Calculated properties

We ran PET-OMat-S (machine-learned potential) on Ru2PtNi9 (space group P4/mmm) and found that its wavenumber of the lowest-lying optical phonon at the Brillouin zone centre (negative if imaginary) is 90.07 cm-1.

When TiCrSb₂ (titanium chromium antimonide) (space group P3̄m1) is calculated with DFT (PBEsol) (remark: doubtful), the density of electronic states g(E) within roughly 0.2 eV on either side of the Fermi level is 0.513 states/eV per atom and the spin polarization ratio near the Fermi energy is -11.11 %.

When a free-standing 2D crystal of gallium selenide is calculated with SCAN, the VBM depth below vacuum is 6.02 eV.

We ran BLYP on CuAlNF (space group P3m1) (remark: without LO-TO splitting) and found that its top zone-centre optical mode is 710 cm-1.

When La₂HfN₂S₂ (space group P6̄m2) is calculated with DFT (PBE), the ΔEf is -1.40 eV atom⁻¹.

We ran DFT (PBE) on Ga₄AlAs₅ (gallium aluminum arsenide) (space group R3m) and found that its a is 4.065 Å, its unit-cell parameter c is 49.75 Å, its theoretical density is 4.762 g/cm^3 and its mean nearest-neighbour (NN) spacing is 2.487 Å.

We ran GFN1-xTB (tight binding) on Ga2AlAs3 (space group Imm2) (-1% biaxial strain in the (001) plane) and found that its wavenumber of the lowest-lying optical phonon at the Brillouin zone centre (negative if imaginary) is 59.10 cm-1.

We ran rev-vdW-DF2 on Ga3B3N4P2 (space group P3m1) (at 3 GPa) and found that its (V − V0)/V0 is -5.823 %.

When wurtzite zinc sulfide (starting from the wurtzite structure) is calculated with DFT (PBEsol), the ΔEf is -0.82 eV atom⁻¹. Experimentally, ZnS (sphalerite, F-43m) has a formation enthalpy of -205.98 kJ/mol (298.15 K).

When KCoO₂ (potassium cobalt oxide) (space group Cmme) is calculated with DFT (PBEsol), the magnetic moment per atom is 0.00 μB/atom.

When NbAs (space group I41md) is calculated with DFT (PBE) (remark: doubtful), the second-order elastic constant C44 is 57.59 GPa, the νH is 0.307, the polycrystalline longitudinal sound velocity is 5.708 km/s, the transverse sound velocity vt of the polycrystalline aggregate is 3.010 km/s and the ΘD (elastic) is 384.3 K. Experiment gives NbAs (I41md) a Debye temperature of 450 K (Weyl semimetal phase, single crystal, calorimetric, thermal relaxation calorimetry).

We ran PET-OMat-S (machine-learned potential) on Mg4CdCoO6 (space group P-3m1) and found that its bulk modulus is 143 GPa.